Computed values

M06-2X gives tetragonal GaCuBe2Se4 (space group I-42m, no. 121) a theoretical band gap of 5.40 eV. SevenNet-l3i5 (machine-learned potential) gives cubic PdPtHfMg (space group F-43m, no. 216) (remark: without LO-TO splitting) a highest zone-center phonon of 243 cm⁻¹. DFT-HSE06 predicts that orthorhombic NaK2I2Br (space group Immm, no. 71) has a theoretical band gap of 4.85 eV. GAM gives tetragonal Al2ScN3 (space group I-4m2, no. 119) (remark: without LO-TO splitting) a highest zone-center phonon of 726 cm⁻¹. DFT-PBEsol predicts that rhombohedral Ca2PCl (space group R-3m, no. 166) has an elastic Debye temperature of 352.0 K. SevenNet-0 (machine-learned potential) predicts that trigonal Nb3Hf2N4 (space group P-3m1, no. 164) has an elastic constant C44 of 73.78 GPa, a Poisson's ratio (Hill average) of 0.385, a longitudinal speed of sound in a polycrystal of 5.555 km/s, a transverse speed of sound in a polycrystal of 2.401 km/s and an elastic Debye temperature of 350.5 K. N12 predicts that L12 Co3Nb has a lowest optical phonon at the zone centre (negative if imaginary) of 181.3 cm⁻¹. SOGGA11 gives tetragonal VZrSb (space group I4/mmm, no. 139) a density of states within about 0.2 eV of the Fermi level of 0.660 states/eV per atom. EAM (force field) predicts that Pt3Pd (space group Pm-3m) has a lowest optical phonon at the zone centre (negative if imaginary) of 103.2 cm⁻¹. DFT-PBEsol gives hexagonal K4Na2AsBi (space group P-6m2, no. 187) a formation energy of -0.37 eV per atom. rSCAN gives cubic Al (space group Im-3m, no. 229) a volume of 16.2 Å³ per atom. Measurements on Al (Fm-3m) find a volume of 16.60 Å³/atom (diffraction). DFT-r2SCAN gives monoclinic WO3 (space group P2_1/c, no. 14) (strained +1.2% in shear between [001] and [010]) a lowest optical phonon at the zone centre (negative if imaginary) of 57.07 cm⁻¹. DFT-PBEsol gives NiAs-type AlAs (space group P6_3/mmc, no. 194) (remark: without LO-TO splitting) a highest zone-center phonon of 387 cm⁻¹. In experiments on AlAs (zinc blende, F-43m), the highest zone-centre phonon is 363 cm⁻¹ (Raman). HLE17 gives orthorhombic TaHf2N3 (space group Immm, no. 71) a density of states within about 0.2 eV of the Fermi level of 0.329 states/eV per atom. DFT (LDA) predicts that trigonal WPtBaO6 (space group P312, no. 149) has a static dielectric constant of 14.2. DFT-HSE06 predicts that triclinic CuLu3O6 (space group P-1, no. 2) has a theoretical smallest direct gap of 2.468 eV. SevenNet-0 (machine-learned potential) predicts that tetragonal AlTiSc2O (space group P4/mmm, no. 123) (remark: doubtful: it relaxed to a cell whose proportions differ from the given one's by over 8%) has a lowest optical phonon at the zone centre (negative if imaginary) of 61.86 cm⁻¹. PET-OMat-S (machine-learned potential) gives rhombohedral AlFe4VSi2 (space group R-3m, no. 166) a formation energy of -0.54 eV per atom. r2SCAN+SOC predicts that tetragonal AlSc4AgSe8 (space group P-42m, no. 111) has a volume of 29.0 Å³ per atom. PET-MAD-S 1.6 (machine-learned potential) gives cooperite (PtS) (strained +0.75% in shear between [110] and [001]) an energy relative to the unstrained cell of 0.086 meV/atom and a shear stress of 0.174 GPa. AM05 predicts that trigonal Lu2O2Te (space group P-3m1, no. 164) has an electron effective mass of 0.35 electron masses. rSCAN gives Cu3Au-type Cu3Pd (3 GPa) a volume of 12.2 Å³ per atom. When Cu3Pd (Pm-3m) at ambient pressure is measured, the volume is 12.56 Å³/atom (diffraction). DFT-PBEsol gives tetragonal Au2NiSc3 (space group P4/mmm, no. 123) a bulk modulus of 117 GPa. DFT-r2SCAN predicts that tetragonal Sn2ZnZr (space group P4/mmm, no. 123) has a formation energy of -0.15 eV per atom. HISS predicts that tetragonal ZnKRbO2 (space group I4mm, no. 107) has a theoretical band gap of 4.08 eV. DFT-PBEsol gives tetragonal Ba4Si3O10 (space group I4/mmm, no. 139) (remark: doubtful) a hole mass (harmonic mean over directions) of 1.367 m_e. PET-OMAD-S (machine-learned potential) predicts that hexagonal Al3Au2Y (space group P6/mmm, no. 191) has a bulk modulus of 107 GPa. DFT-PBEsol gives Ti3C2Si MAX phase a volume of 11.7 Å³ per atom. As measured, Ti3C2Si (P63/mmc) has a volume of 11.96 Å³/atom (diffraction). mBJ gives orthorhombic ordered Sn0.5Ge0.5 (space group Imm2, no. 44) a theoretical band gap of 0.00 eV. r2SCAN-L predicts that Mg2Zn2STe3 (space group Pmm2) has a formation energy of -0.85 eV per atom. DSH predicts that hexagonal Li10N3Br (space group P-6m2, no. 187) has a theoretical band gap of 3.16 eV. DFT-PBEsol gives rhombohedral MgCa4Te5 (space group R-3m, no. 166) a theoretical smallest direct gap of 2.268 eV.